Computed values

DFT-LDA predicts that a sheet of MoO3-II [P21/m] (1 layer) has an ionisation energy of 8.77 eV. When MoO3 (Pnma) is measured, the ionisation energy is 9.5 eV.
DFT (r2SCAN) gives the (110) surface of YScInN3 [I4mm] (7.0 Å film) a theoretical direct gap Eg,dir of 1.183 eV.
r²SCAN+rVV10 gives the (110) surface plane of tetragonal PbSn₄Se₅ [I4/mmm, tetragonal] (9.0 Å slab) a theoretical direct gap Eg,dir of 0.391 eV.
GFN1-xTB (tight binding) predicts that Sn3Si4Ge7 [Cm] has a G_VRH of 31.47 GPa and a Hill-averaged Young's modulus of 82.22 GPa.
DFT (PBEsol) predicts that the (001) surface plane of cubic TaB [Fm3̄m, cubic] (9.2 Å slab) has a work function of 4.89 eV. Experiment gives TaB (Cmcm) a work function of 2.9 eV.
PBE+D3(BJ) gives Zr substituting for Hf in HfTaTe4 [P-3m1] (1 in 4) a substitutional energy of -0.22 eV.
WC predicts that the (010) surface of SnSiO4 [P21212] (7.4 Å film) has an ionisation energy of 6.84 eV.
SCAN predicts that the (112̄0) surface plane of rhombohedral ordered CdS₀.₆Se₀.₄ [R3m, rhombohedral] (6.3 Å slab) (remark: doubtful: it includes the strain energy of another functional's geometry) has a surface energy per unit area of 0.44 J m⁻².
DFT (PBE) predicts that the Br_Te defect (6-fold site) in a sheet of Sb₂Te₃ (Br doping level: 4.76%) has a geometric thickness (center to center of the outermost atoms) of 7.398 Å, an average bond length at the dopant site (6 nearest neighbors) of 3.288 Å and a per-atom area change ΔA/A0 of 1.860 %.
DFT (PBEsol) predicts that the (100) surface plane of orthorhombic TiIrO₄ [Cmmm, orthorhombic] (12.8 Å slab) has a mean NN distance of 1.917 Å, a slab thickness between the outermost nuclei of 12.06 Å and a shortest interatomic distance of 1.845 Å.
DFT (PBEsol) predicts that RhGe [Pnma] has a lattice parameter a of 5.673 Å, a b of 3.255 Å, a lattice parameter c of 6.458 Å, a ρ of 9.777 g/cm^3, a mean NN distance of 2.463 Å and a shortest interatomic distance of 2.463 Å. As measured, it has a = 5.7, b = 3.25, c = 6.48 Å (diffraction, on the paper's own axes) and a density of 9.7 g/cm³ (calculated from X-ray cell).
DFT (PBE) gives the (112̄0) surface plane of O3-NaRhO₂ (9.4 Å slab) (remark: doubtful: it includes the strain energy of another functional's geometry) a surface energy per unit area of 1.71 J m⁻².
DFT (PBEsol) predicts that tetragonal NbAs₂ [I4/mmm, tetragonal] has a theoretical energy band gap of 0.00 eV. As measured, NbAs2 (C2/m) has a band gap of 0 eV (a metal, no gap).
LAK gives the (111) surface of vacancy-ordered double perovskite Rb2TeCl6 [Fm-3m] (18.3 Å film) a theoretical energy band gap of 2.93 eV. As measured, bulk Rb2TeCl6 (Fm-3m) has an optical gap of 2.38 eV (300 K, diffuse reflectance).
DFT (PBE) gives the (110) surface plane of tetragonal TiVMnCo [P4mm, tetragonal] (8.3 Å slab) a mean NN distance of 2.386 Å, a slab thickness between the outermost nuclei of 6.461 Å and a shortest interatomic distance of 2.253 Å.
DFT (r2SCAN) gives trigonal YAlO₃ [P3m1, trigonal] a volume of 12.2 Å³ per atom. In experiments on YAlO3 (P63/mmc), the volume is 12.34 Å³/atom (diffraction).
PW91 predicts that YSc4N5 [I4/mmm] (remark: doubtful: it includes the strain energy of another functional's geometry) has a heat of formation of -2.12 eV per atom.
rSCAN gives the S_P defect (next to 4 Ga) in monoclinic AlGa₃N₂P₂ [Pm, monoclinic] (substituted fraction x = 1/8) a theoretical gap between the highest occupied and lowest unoccupied levels of 0.000 eV.
HSE06@PBE gives a (010)-oriented film of ordered In₀.₅Ga₀.₅N (ca. 12 Å thick, in the ordered crystal's own setting) a conduction band minimum below the vacuum level of 4.43 eV.
DFT (PBEsol) predicts that the (100) surface of CoCu2 [C2/m] (6.1 Å film) has a surface energy per unit area of 2.20 J m⁻².
DFT (PBEsol) predicts that Ti2TaRuO8 [Immm] has a net magnetization of 0.06 μB per atom.
DFT (PBEsol) gives the (10-10) surface of In6As3SbP2 [P31m] (12.9 Å film) a surface energy per unit area of 0.53 J m⁻².
DFT (PBE) gives the neutral Auᵢ defect in hexagonal ScAu₃ [P6₃/mmc, hexagonal] (24-site supercell) a displacement d_max of the most displaced host atom of 0.618 Å.
DFT (r2SCAN) predicts that the Bi_Sn defect in tetragonal Cd₃SnTe₄ [P4/mmm, tetragonal] (substituted fraction x = 1/4) has a lattice parameter a of 4.359 Å, a lattice parameter c of 12.33 Å and a change in cell volume per atom of 0.747 %.
DFT (PBEsol) predicts that the (110) surface plane of cubic NbNiSi [F4̄3m, cubic] (6.0 Å slab) has an average DOS within approximately ±0.2 eV of the Fermi level of 0.557 states/eV per atom.
MACE-MPA-0+D3(BJ) (machine-learned potential) predicts that a nanosheet of tolbachite (CuCl₂) [C2/m, monoclinic] (1-layer) has a cleavage energy Ecl of 0.18 J m⁻².
DFT (r2SCAN) predicts that monoclinic Y₄Sc₂InGaN₈ [Cm, monoclinic] (remark: doubtful: it includes the strain energy of another functional's geometry) has a heat of formation of -1.49 eV per atom.
DFT (PBEsol) predicts that the Al_Si defect (site 4 of 5) in trigonal SnSi₅ [P3̄m1, trigonal] (substituted fraction x = 1/30) has a substitutional energy of 0.39 eV.
DFT (PBEsol) predicts that a neutral Al vacancy in LiAlS2 [P3m1] (36-atom cell, from the pure elements) (remark: doubtful) has a formation energy E_f of 3.20 eV.
DFT-LDA predicts that a sheet of BaPbSn2F8 [C2/m] (2 layers) has a conduction band minimum below the vacuum level of 2.31 eV.
DFT (PBE) gives the (11-20) surface of ZnGeN2 [R3m] (6.4 Å film) a mean NN distance of 1.865 Å, a slab thickness between the outermost nuclei of 5.385 Å and a shortest interatomic distance of 1.776 Å.
DFT (PBEsol) predicts that the Co_Si defect (next to 1 Ge and 3 Si) in trigonal GeSi₂ [P3̄m1, trigonal] (-1.2% equibiaxial strain in (0001) ∥ cubic {111}, replacing 1 in every 36) has a theoretical gap between the highest occupied and lowest unoccupied levels of 0.000 eV.